- ordered Ti0.5Zr0.5Se2 (space group R-3m, #166), pressure: 10 GPa: PET-OMat-S (machine-learned potential) average volume per atom 18.9 Å^3/atom; vs expt.: Ti0.5Zr0.5Se2 (P2/m) at ambient pressure: volume 23.13 Å³/atom (diffraction)
- ordered Mg0.5Cd0.5Te (space group I-42d, #122): PBEsol+D3 average volume per atom 32.6 Å^3/atom
- marcasite iron ditelluride (space group Pnnm, #58): PW91 average volume per atom 21.3 Å^3/atom; vs expt.: volume 21.44 Å³/atom (diffraction)
- AuZn2Sn2 (space group Ccc2), +0.75% uniaxial strain along [010]: PBE average volume per atom 22.1 Å^3/atom
- HfWTi2Si4 (space group Pm, #6): PET-OMAD-S (machine-learned potential) average volume per atom 14.9 Å^3/atom
- Lu2TaNbO8 (space group C2): MACE-MPA-0 (machine-learned potential) average volume per atom 12.1 Å^3/atom
- vanadium monotelluride (space group Cmcm, #63): MACE-MPA-0 (machine-learned potential) average volume per atom 22.0 Å^3/atom; vs expt.: VTe (P63/mmc): volume 20.61 Å³/atom (diffraction)
- boron nitride (space group Fmm2, #42): LDA average volume per atom 8.8 Å^3/atom; vs expt.: BN (F-43m): volume 5.91 Å³/atom (diffraction)
- HfTi6C2N5 (space group R3m, #160), -1.2% isotropic strain within the (0001) plane: MACE-MPA-0 (machine-learned potential) average volume per atom 9.9 Å^3/atom
- MoIr (space group R-3m, #166): PET-OMAD-S (machine-learned potential) average volume per atom 14.6 Å^3/atom; vs expt.: MoIr (Pmma): volume 14.64 Å³/atom (diffraction)
- Bi3Pb (space group Cm, #8): AM05 average volume per atom 34.2 Å^3/atom
- Y2In5N7 (space group R-3m, #166): PET-MAD-S 1.6 (machine-learned potential) average volume per atom 13.1 Å^3/atom
- InCrO3 (space group Pna21), +2.4% biaxial strain in the (100) plane: PBE average volume per atom 11.2 Å^3/atom
- NbTiN2 (space group P4/mmm): PBEsol average volume per atom 10.0 Å^3/atom
- spinel dicobalt silicate, ε_[001] = +2%, uniaxial: PBE average volume per atom 9.8 Å^3/atom; vs expt.: unstrained Co2SiO4 (Pnma): volume 10.54 Å³/atom (diffraction)
- BaSrHf2Pt4Bi4 (space group R3m): PBEsol average volume per atom 26.1 Å^3/atom